Simulation summary

We ran GLLB-SC on BeS (space group P-3m1) (biaxially strained by -1% in the (0001) plane) and found that its calculated band gap is 5.65 eV. Experiment gives unstrained BeS (F-43m) a band gap of 5.5 eV.
When SbO2At (space group Cmcm) (biaxially strained by -1% in the (001) plane) is calculated with rVV10, the volume per atom is 21.4 Å³/atom.
We ran HSE06 on MnCuZn6 (space group P4/mmm) (-2% biaxial strain in the (001) plane) and found that its net magnetic moment μ is 0.49 μB per atom.
We ran LDA on Mo5As2P3 (space group P-6m2) and found that its DOS within ~0.2 eV of EF is 0.441 states/eV per atom.
When Y3Cu2PdIn3 (space group P-62m) is calculated with HSE06, the elastic Debye temperature θD is 278.8 K.
We ran PET-OMAD-S (machine-learned potential) on BaPdCdGa (space group R3m) (uniaxial ε_[0001] = +2%, ε⊥ = 0) and found that its minimum optical phonon frequency ω_min at the Γ point (imaginary modes negative) is 60.80 cm^-1.
We ran HSE06+BSE on Ca3MgO4 (space group Cmmm) (uniaxially strained by -0.8% along [001]) and found that its BSE refractive index at 589 nm is 2.012.
When wurtzite CdSe (space group P63mc) (uniaxially strained by -0.75% along [11-20]) is calculated with bond-order (force field), the E_strained − E_unstrained is 0.295 meV/atom and the uniaxial normal stress (compression negative) is -0.475 GPa.
When In4AlSb5 (space group R3m) is calculated with r2SCAN, the hole effective mass mh* harmonically averaged over directions is 0.058 m_e, the shear modulus (VRH average) is 24.20 GPa, the Hill-averaged Young's modulus is 61.71 GPa, the c11 is 82.23 GPa and the c12 is 29.52 GPa.
When Sc3Se2S2 (space group C2/m) is calculated with AM05, the DOS within ~0.2 eV of EF is 0.299 states/eV per atom.
We ran OFR2 on MgScCu4 (space group F-43m) (+2% uniaxial strain along [111]) and found that its volume per atom is 14.3 Å³/atom.
When Mg2KGaS4 (space group I-42m) is calculated with LDA, the calculated band gap is 2.40 eV.
When Ni2InF8 (space group C2/m) is calculated with r2SCAN+rVV10 (remark: not the ground state), the minimum optical phonon frequency ω_min at the Γ point (imaginary modes negative) is 84.17 cm^-1.
When In2Se5S (space group P1) (uniaxially strained by +2% along [001]) is calculated with r2SCAN+D3(BJ) (remark: without LO-TO splitting), the ω_max(Γ) is 294 cm^-1.
We ran optB88-vdW on SnGeS2 (space group Pm) (remark: doubtful: it includes the strain energy of another functional's geometry) and found that its formation enthalpy is -0.50 eV atom⁻¹.
We ran PET-OMat-S (machine-learned potential) on CaCu2P2 (space group I4/mmm) (remark: without LO-TO splitting) and found that its ω_max(Γ) is 381 cm^-1.
When Ga2Al2PSb3 (space group P3m1) is calculated with PET-MAD-S 1.6 (machine-learned potential), the c44 is 28.09 GPa, the polycrystalline Poisson's ratio ν (Hill average) is 0.259, the Vickers hardness predicted by an empirical model is 4.981 GPa, the polycrystalline P-wave velocity is 4.709 km s⁻¹, the polycrystalline transverse sound velocity is 2.687 km s⁻¹ and the elastic Debye temperature θD is 297.1 K.
When TiNbWAl (space group P4mm) (at 2.5 GPa) is calculated with HSE06 (remark: without LO-TO splitting), the ω_max(Γ) is 322 cm^-1.
When Bi2Ti4O11 (space group C2/m) (-1% biaxial strain in the (001) plane) is calculated with r2SCAN, the calculated minimum direct band gap is 2.948 eV.
When CuAlSe2 (space group R3m) is calculated with LDA, the DOS within ~0.2 eV of EF is 0.085 states/eV per atom and the energy per atom referenced to the I-42d structure is 94.51 meV/atom.
When hexagonal WC (strained +4.5% in shear between [0001] and [11-20]) is calculated with r2SCAN, the calculated band gap is 0.00 eV. In the lab, unstrained WC (P-6m2) shows a band gap of 0 eV (a metal, no gap).
We ran r2SCAN on InAgCu2Sn8 (space group I4/mmm) (remark: without LO-TO splitting) and found that its ω_max(Γ) is 150 cm^-1.
We ran PET-OMat-S (machine-learned potential) on In3Ga4PAs6 (space group Cm) and found that its shear modulus (VRH average) is 31.86 GPa, its Hill-averaged Young's modulus is 80.05 GPa, its polycrystalline Poisson's ratio ν (Hill average) is 0.256, its Vickers hardness predicted by an empirical model is 4.811 GPa, its polycrystalline P-wave velocity is 4.374 km s⁻¹ and its polycrystalline transverse sound velocity is 2.504 km s⁻¹.
When CaCuAl (space group P-62m) is calculated with SCAN (remark: doubtful: it includes the strain energy of another functional's geometry), the formation enthalpy is -0.27 eV atom⁻¹.
We ran HSE06 on AlCu (space group P6/mmm) (+1.2% uniaxial strain along [1-100]) and found that its DOS within ~0.2 eV of EF is 0.252 states/eV per atom, its E_strained − E_unstrained is 0.494 meV/atom and its uniaxial normal stress (compression negative) is 1.132 GPa.
We ran PBEsol on Ba2AgSi (space group R3m) and found that its direction-averaged ρλ is 45.02 10⁻¹⁶ Ω m², its basal-plane ρλ is 35.23 10⁻¹⁶ Ω m², its ρ0λ along c is 101.4 10⁻¹⁶ Ω m² and its polycrystalline Poisson's ratio ν (Hill average) is 0.288.
We ran r2SCAN on Y2O2Te (space group I4/mmm) (uniaxially strained by +1.6% along [100]) and found that its volume per atom is 19.4 Å³/atom.
We ran HSE06+D3(BJ) on Zr2SnPtSe4Te4 (space group Cm) and found that its volume per atom is 25.5 Å³/atom.
When SrCu2Al (space group P63/mmc) is calculated with PBEsol (remark: without LO-TO splitting), the ω_max(Γ) is 333 cm^-1.
We ran PBEsol on Mg2AuAg (space group Fm-3m) and found that its calculated band gap is 0.00 eV.
We ran HSE06 on CuSeO3 (space group P21/m) and found that its net magnetic moment μ is 0.20 μB per atom. Experimentally, CuSeO3 (Pnma) has a saturation moment per atom of 0.14 μB (powder, magnetometry).
When SrCaBi4O8 (space group Cm) ((100) biaxial strain, ε∥ = +2.4%, ε⊥ = 0) is calculated with PET-OMAD-S+D3(BJ) (machine-learned potential) (remark: without LO-TO splitting), the ω_max(Γ) is 652 cm^-1.